Calculated properties

| Formula | Space group | System | experiment | Method | Remark | Result |
|---|---|---|---|---|---|---|
| Sb<sub>3</sub>AuO<sub>6</sub> | P2/m | - | - | DFT (r2SCAN) | doubtful: it includes the strain energy of another functional's geometry | formation energy -0.97 eV/atom |
| monosilane | I-43m | under biaxial strain of -0.8% in the (111) plane | - | r2SCAN+rVV10 | doubtful | hole mass (harmonic mean over directions) 1.243 m_e |
| ScY<sub>2</sub>BN<sub>4</sub> | I-4m2 | - | - | TPSS | - | density of states within about 0.2 eV of the Fermi level 0.058 states/eV per atom |
| ordered Si<sub>0.3</sub>Ge<sub>0.7</sub> | I-4m2 | +0.8% uniaxial strain parallel to [100] | - | hybrid DFT (HSE06) | - | volume 22.0 Å³/atom |
| ordered GeSe<sub>0.25</sub>Te<sub>0.75</sub> | Pm | +0.8% uniaxial strain parallel to [100] | - | DFT (r2SCAN) | - | calculated smallest direct gap 0.530 eV |
| Au2Ag2Sn3 | Amm2 | on the lattice of Ni2Ag2Sn3 | - | DFT (PBEsol) | - | mean distance to the nearest neighbour 2.695 Å; mean distance from the Au site to its 10 nearest neighbours 2.807 Å |
| NiPdCo<sub>2</sub>Fe<sub>4</sub> | Amm2 | - | - | PET-OMat-S (machine-learned potential) | - | formation energy 0.04 eV/atom |
| ordered GaAsSe<sub>1.5</sub>Te<sub>1.5</sub> | P2/m | +1% uniaxial strain parallel to [010] | - | hybrid DFT (HSE06) | - | volume 26.0 Å³/atom |
| thortveitite-type magnesium pyroarsenate | C2/m | +1% uniaxial strain parallel to [010] | - | hybrid DFT (HSE06) | - | calculated smallest direct gap 5.368 eV; hole mass (harmonic mean over directions) 1.341 m_e; median energy of the optical transitions 12.57 eV |
| P<sub>2</sub>Te<sub>3</sub> | C2/m | - | - | vdW-DF2 | - | shear modulus (Hill average) 13.06 GPa; Young's modulus (Hill average) 33.56 GPa; Poisson's ratio (Hill average) 0.285 |
| YBi<sub>2</sub>S<sub>4</sub>Cl | C2/m | under 0.5 GPa | - | hybrid DFT (HSE06) | - | calculated smallest direct gap 2.805 eV |
| BaGeBr<sub>6</sub> | Fm-3m | - | - | DFT (PBEsol) | - | shear modulus (Hill average) 4.82 GPa; Young's modulus (Hill average) 13.30 GPa; elastic constant C11 48.00 GPa; elastic constant C12 3.85 GPa; elastic constant C44 0.36 GPa |
| NiBaSe<sub>2</sub>O<sub>8</sub> | R-3 | - | - | DFT (PBEsol) | - | largest spin moment on one atom 1.558 μB; median energy of the optical transitions 7.892 eV |
| NiCs<sub>2</sub>F<sub>4</sub> | I4/mmm | - | - | MACE-MPA-0 (machine-learned potential) | - | elastic Debye temperature 234.0 K |
| copper(II) hexafluorozirconate | P-3 | - | - | mBEEF | doubtful: it includes the strain energy of another functional's geometry | energy relative to the R-3 order 92.33 meV/atom |
| calcium ferrite-type CaAl2O4 | Pnma | - | - | LC-ωPBE | - | calculated band gap 12.63 eV |
| C15H15N3O2 | P-1 | at 2 GPa | - | HISS | - | calculated band gap 2.05 eV |
| potassium trichlorocuprate(I) | I4/mmm | - | - | DFT (PBEsol) | - | volume 25.8 Å³/atom |
| ordered BeGeP<sub>0.5</sub>Sb<sub>0.5</sub>As | P1 | P1 ordered phase, 58% dissimilar pairs | - | MACE-MPA-0 (machine-learned potential) | - | volume 20.8 Å³/atom |
| MoVGe<sub>3</sub>As | Cm | - | - | DFT (PBEsol) | - | formation energy -0.23 eV/atom |
| InSc3N4 | Imm2 | - | - | DFT-LDA | - | volume 13.3 Å³/atom |
| Al<sub>2</sub>Ga<sub>2</sub>Sc<sub>3</sub>N<sub>7</sub> | R3m | - | - | hybrid DFT (HSE06) | - | mean electron effective mass 0.44 m_e |
| Li2ThBi2 | P-3m1 | at 1 GPa | - | r2SCAN+rVV10 | - | volume 27.8 Å³/atom |
| ilmenite NiTiO3 | R-3 | R-3 order with 25% unlike pairs | NiTiO3 (R-3): volume 10.08 Å³/atom (diffraction) | DFT (r2SCAN) | - | volume 10.0 Å³/atom |
| Be<sub>2</sub>KBO<sub>3</sub>F<sub>2</sub> | R32 | R32 starting configuration | optical gap 8.43 eV (UV absorption edge) | hybrid DFT (HSE06) | - | calculated band gap 8.19 eV |
| YLiBr<sub>4</sub> | P2/m | +1% uniaxial strain parallel to [010] | - | HSE06+D3 | - | lattice constant a 6.775 Å; lattice constant b 4.114 Å; lattice constant c 6.896 Å; density 3.768 g/cm³; mean distance to the nearest neighbour 2.771 Å; shortest distance from Y to its first shell of neighbours 2.738 Å |
| BaSrPbF6 | Imm2 | - | - | rVV10 | - | calculated smallest direct gap 5.018 eV |
| scandium dioxide | C2/m | under biaxial strain of -1.2% in the (001) plane | - | hybrid DFT (HSE06) | - | calculated band gap 5.16 eV |
| yttrium oxytelluride | I4/mmm | under biaxial strain of +2% in the (110) plane | - | DFT (r2SCAN) | - | strain normal to the (110) plane -0.992 % |
| Ga<sub>3</sub>NbAl<sub>4</sub> | I4/mmm | in the unit cell of Zr<sub>4</sub>NbGa<sub>3</sub> | - | MS1 | - | density of states within about 0.2 eV of the Fermi level 0.426 states/eV per atom |
| Fe3Au8 | C2/m | on the lattice of Fe3Pd8 | - | DFT (r2SCAN) | - | density of states within about 0.4 eV of the Fermi level 0.519 states/eV per atom; spin polarisation near the Fermi level -52.81 %; shear modulus (Hill average) 61.97 GPa; Young's modulus (Hill average) 173.8 GPa; largest spin moment on one atom 3.256 μB; Poisson's ratio (Hill average) 0.402 |
| Mg<sub>2</sub>BaSi<sub>2</sub>O<sub>7</sub> | C2/c | +2% uniaxial strain parallel to [100] | - | hybrid DFT (HSE06) | - | mean electron effective mass 0.42 m_e |